Calculated properties

Compound; Symmetry; System; measured; Functional; V/N [Å³/atom]
argutite (GeO₂); -; +1.5% uniaxial strain along [001]; unstrained GeO2 (P42/mnm): volume = 9.22 Å³/atom (diffraction); PET-OMAD-S (machine-learned potential); 9.5
Ga3P2As; P3m1; -; -; PET-OMat-S (machine-learned potential); 21.8
silver tantalum oxide AgTaO₃; #167; -; AgTaO3 (R3c): volume = 12.10 Å³/atom (diffraction); SevenNet-l3i5+D3(BJ) (machine-learned potential); 12.3
Ga₂In₂SSe₃; #156; -1% biaxial strain in the (0001) plane; -; PBE+D3(BJ); 25.7
ilmenite-type O₃SnZn; -; -; -; GGA-PBE; 12.1
Ir-Cu-Al compound IrCu₆Al; #166; -3% biaxial strain in the (0001) plane; -; DFT-LDA; 11.4
B₂SiV₅ T2 phase; -; -; volume = 11.38 Å³/atom (diffraction); PET-OMat-S (machine-learned potential); 11.2
BrCrS; #59; -0.8% uniaxial strain along [001]; -; DFT-LDA; 20.8
C₅NTi₆; #12; -; -; DFT-LDA; 9.6
C₂SiTi₃ MAX phase; -; +0.5% uniaxial strain along [1-100]; unstrained C2SiTi3 (P63/mmc): volume = 12.06 Å³/atom (diffraction); r2SCAN meta-GGA; 12.1
Pb2CrMoO8; I-4m2; -; -; MACE-MPA-0 (machine-learned potential); 17.4
nickel germanide NiGe; #216; -; NiGe (Pnma): volume = 13.40 Å³/atom (diffraction); DFT-LDA; 17.2